{"compound": "NbTi₃O₈ (niobium titanium oxide)", "space_group": "C2/m, #12", "method": "LDA", "total magnetic moment per atom [Bohr magnetons per atom]": 0.0}
{"compound": "FeCr₂Se₄ (iron chromium selenide)", "space_group": "Fd3̄m, #227", "system": "in the FeCr₂S₄ lattice", "method": "PBEsol", "total magnetic moment per atom [Bohr magnetons per atom]": 0.3}
{"compound": "Mn₂Na₂AsP", "space_group": "P4mm, #99", "method": "PBE", "remark": "not the ground state", "total magnetic moment per atom [Bohr magnetons per atom]": 0.5}
{"compound": "Pb2CuTeO6", "space_group": "I4/m", "method": "PBEsol", "total magnetic moment per atom [Bohr magnetons per atom]": 0.1}
{"compound": "calcite-type CrBO₃", "system": "opposite spins on successive (0001) layers", "method": "PBE+U", "total magnetic moment per atom [Bohr magnetons per atom]": 0.0}
{"compound": "Ag₂MnVF₇ (silver manganese vanadium fluoride)", "space_group": "Imma, #74", "method": "PBE+U", "total magnetic moment per atom [Bohr magnetons per atom]": 0.6}
{"compound": "TiNaNBr", "space_group": "R3m, #160", "system": "(0001) in-plane biaxial strain of +3%", "method": "SCAN", "total magnetic moment per atom [Bohr magnetons per atom]": 0.2}
{"compound": "MnCoPt3Ni3", "space_group": "P-4m2", "system": "-2.25% biaxial strain in the (001) plane, other dimensions held", "method": "LDA", "total magnetic moment per atom [Bohr magnetons per atom]": 0.0}
{"compound": "VSnTe₄ (vanadium tin telluride)", "space_group": "P3̄m1, #164", "method": "PBE+D3(BJ)", "total magnetic moment per atom [Bohr magnetons per atom]": 0.3}
{"compound": "Fe-Pt-Au compound Fe₆PtAu", "space_group": "P4/mmm, #123", "system": "uniaxial [110] strain of +1.5%", "method": "r2SCAN", "total magnetic moment per atom [Bohr magnetons per atom]": 2.2}
{"compound": "VSe₂ (vanadium selenide)", "space_group": "P3̄m1, #164", "method": "LDA", "remark": "not the ground state; doubtful", "total magnetic moment per atom [Bohr magnetons per atom]": 0.0}
{"compound": "RuWO₅ (ruthenium tungsten oxide)", "space_group": "I4mm, #107", "system": "at p = 6 GPa", "method": "rSCAN", "total magnetic moment per atom [Bohr magnetons per atom]": 0.2}
{"compound": "half-Heusler ZnNiSb", "system": "in the NiMnSb lattice", "method": "PBEsol", "total magnetic moment per atom [Bohr magnetons per atom]": 0.0}
{"compound": "IrRuCl₆ (iridium ruthenium chloride)", "system": "2D slab", "method": "HSE06", "total magnetic moment per atom [Bohr magnetons per atom]": 0.1}
{"compound": "TiHf2NbO8", "space_group": "P2", "method": "SCAN", "total magnetic moment per atom [Bohr magnetons per atom]": 0.1}
{"compound": "VS₂ (vanadium sulfide)", "system": "2D slab", "method": "PBEsol", "total magnetic moment per atom [Bohr magnetons per atom]": 0.2}
{"compound": "Mn₂PCl", "space_group": "P6̄m2, #187", "method": "HSE06", "total magnetic moment per atom [Bohr magnetons per atom]": 0.0}
{"compound": "MgNiO2", "space_group": "C2/m", "system": "+0.75% biaxial strain in the (001) plane", "method": "PBE", "remark": "doubtful", "total magnetic moment per atom [Bohr magnetons per atom]": 0.2}
{"compound": "CoCaSi₂O₆", "space_group": "C2/c, #15", "system": "uniaxial [010] strain of +2%", "method": "PBEsol+U", "total magnetic moment per atom [Bohr magnetons per atom]": 0.3}
{"compound": "L11 CoPt", "space_group": "R-3m", "method": "PBE", "total magnetic moment per atom [Bohr magnetons per atom]": 1.1, "lab value": "CoPt (P4/mmm): net moment = 1.2 μB/atom"}
{"compound": "NbMnB₂ (niobium manganese boride)", "space_group": "Amm2, #38", "system": "magnetic ordering: ferromagnetic", "method": "PBE", "total magnetic moment per atom [Bohr magnetons per atom]": 0.5}
{"compound": "corundum-type Cr₂O₃", "method": "RPBE", "total magnetic moment per atom [Bohr magnetons per atom]": 0.0}
{"compound": "Mn-Au-Zn compound Mn₃AuZn₂", "space_group": "Cmmm, #65", "method": "r2SCAN", "total magnetic moment per atom [Bohr magnetons per atom]": 2.0}
{"compound": "Re3Mn3In2C2", "space_group": "P4mm", "system": "+1% biaxial strain in the (110) plane", "method": "r2SCAN", "remark": "not the ground state", "total magnetic moment per atom [Bohr magnetons per atom]": 1.0}
{"compound": "KCrO₂ (potassium chromium oxide)", "space_group": "C2/m, #12", "system": "(100) in-plane biaxial strain of +2%", "method": "PBE", "total magnetic moment per atom [Bohr magnetons per atom]": 0.0}
{"compound": "Nb₃VO₈ (niobium vanadium oxide)", "space_group": "C222, #21", "method": "WC", "total magnetic moment per atom [Bohr magnetons per atom]": 0.1}
{"compound": "Mn₂ZrTiO₆ (manganese zirconium titanium oxide)", "space_group": "R3, #146", "system": "+1.5% strain along [11̄00], no Poisson relaxation", "method": "PBEsol", "total magnetic moment per atom [Bohr magnetons per atom]": 0.0}
{"compound": "Tm-Hg compound TmHg", "space_group": "Pm3̄m, #221", "method": "LDA", "total magnetic moment per atom [Bohr magnetons per atom]": 0.6}
{"compound": "L12 MnPt3", "space_group": "Pm-3m", "method": "PBE", "total magnetic moment per atom [Bohr magnetons per atom]": 1.1, "lab value": "saturation moment per atom = 1.01 μB (Cu3Au type, 0 K, ordered state)"}
{"compound": "BaTiGa4", "space_group": "P6/mmm", "method": "PBE", "total magnetic moment per atom [Bohr magnetons per atom]": 0.2}
{"compound": "PbCrSi (lead chromium silicide)", "space_group": "C2, #5", "method": "SCAN", "total magnetic moment per atom [Bohr magnetons per atom]": 1.0}
{"compound": "VOCl", "space_group": "Pmmn, #59", "system": "biaxially strained by +2.25% in the (001) plane, cell otherwise fixed", "method": "HSE06+D3(BJ)", "total magnetic moment per atom [Bohr magnetons per atom]": 0.7}